crystal & symmetry & case & method & remark & result & experiment \\
\hline
B2 LiMg & - & - & PBEsol & - & calculated density 1.301 g/cm³; avg. distance from Li to its 8 NNs 2.959 Å; avg. distance from Mg to its 8 NNs 2.959 Å & - \\
(11-20)-oriented layered α-LiAlO2 surface & - & film 8.5 angstroms in thickness & rigid-ion Morse (force field) & - & surface energy γ 2.63 J m-2 & - \\
Ga3AsSb2 & P3m1 & Cd substituting for Ga (next to 1 As and 3 Sb), 1 in 12 & PBE & - & lattice parameter along the a axis 4.287 Å; cell parameter along the c axis 10.65 Å; ⟨dNN⟩ (dopant site, 4-fold coordination) 2.730 Å; volume change per atom 1.147 % & - \\
(001)-oriented ZrOSe surface & #198 & film 5.8 angstroms in thickness & PBEsol & - & surface energy γ 1.07 J m-2 & - \\
(110)-oriented Al2CoCu surface & #123 & film 8.0 angstroms in thickness & PBEsol & - & surface energy γ 1.79 J m-2 & - \\
NbWSe4 & #8 & ultrathin sheet, thickness 1 layer & r²SCAN+D3(BJ) & - & work function Φ 5.49 eV & - \\
(11-20)-oriented LiFeN surface & #186 & film 4.4 angstroms in thickness & PW91 & doubtful & work function Φ 3.16 eV & - \\
(100)-oriented SrCu2O3 surface & #65 & film 4.0 angstroms in thickness & PBE & - & average nearest-neighbor distance ⟨dNN⟩ 1.959 Å; z_max − z_min of the slab's atomic positions 2.296 Å; shortest interatomic distance 1.850 Å & - \\
Cd3ZnS2Se2 & #156 & neutral selenium-site vacancy (V_Se) (next to 4 Cd), pure-element reservoirs, 32-atom supercell & PBE & doubtful: it includes the strain energy of another functional's geometry & E_f 2.01 eV & - \\
(10-10)-oriented wurtzite SiC surface & - & H-terminated 5.4 Å slab & HSEsol & - & EA 1.34 eV & - \\
ZrO2 & #60 & neutral oxygen-site vacancy (V_O), 24-site supercell & HSE06@PBE & - & calculated widest DOS gap near the Fermi level EF 3.713 eV; calculated gap between the highest occupied and lowest unoccupied levels 1.994 eV & undoped ZrO2 (P21/c): band gap 5.5 eV \\
ZrSe2 & - & sheet & HSE06 & - & EA 4.99 eV & - \\
(001)-oriented marcasite LiO2 surface & - & film 5.3 angstroms in thickness & PBEsol & - & ionisation energy 4.62 eV & - \\
GeSb2Te4 & #160 & ultrathin sheet, thickness 1 layer & HSE06 & doubtful & ionisation energy 5.45 eV & - \\
Pt2Si3 & #194 & - & PBEsol & - & lattice parameter along the a axis 3.903 Å; cell parameter along the c axis 11.97 Å; calculated density 9.973 g/cm³; average nearest-neighbor distance ⟨dNN⟩ 2.456 Å; shortest interatomic distance 2.413 Å & Pt2Si3 (P63/mmc): a = 3.841, c = 11.924 Å (film, X-ray diffraction) \\
WMo3Te8 & P-6m2 & As substituting for Te (site 4 of 4), 1 in 24 & rev-vdW-DF2 & - & calculated gap between the highest occupied and lowest unoccupied levels 0.000 eV & - \\
(110)-oriented GeSiO4 surface & #109 & film 4.3 angstroms in thickness & SCAN & - & ionisation energy 9.11 eV & - \\
Ta2Si & #225 & boron substitutional on silicon (B_Si), substitution level 1/8 & PBE & - & electronic density of states near the Fermi level (within about 0.4 eV) 0.620 states/eV per atom & - \\
Hf3Ti3O & #8 & - & PBE & - & E_f -0.78 eV atom⁻¹ & - \\
SnSiO4 & C2 & - & MACE-MPA-0 (machine-learned potential) & without LO-TO splitting & highest phonon wavenumber at q = 0 (without LO–TO splitting) 1078 cm-1 & - \\
In5P4As & Imm2 & - & PBE0@PBE & - & calculated Eg (direct) 1.402 eV & - \\
Ga2Al5As7 & P1 & neutral Ga-on-Al antisite (site 3 of 3), 28-atom cell, from the pure elements & revPBE & doubtful: it includes the strain energy of another functional's geometry & E_f 0.31 eV & - \\
WVO4 & Pmn21 & - & PBE & - & lattice parameter along the a axis 2.835 Å; unit-cell parameter b 9.539 Å; cell parameter along the c axis 4.788 Å; calculated density 7.664 g/cm³; average nearest-neighbor distance ⟨dNN⟩ 1.936 Å; avg. distance from W to its 6 NNs 2.011 Å & - \\
CaMg4O5 & #166 & phosphorus substitutional on oxygen (P_O) (site 2 of 3), P doping level: 20% & PBEsol & - & lattice parameter along the a axis 3.135 Å; cell parameter along the c axis 41.08 Å; ⟨dNN⟩ (dopant site, 6-fold coordination) 2.572 Å; volume change per atom 14.82 % & - \\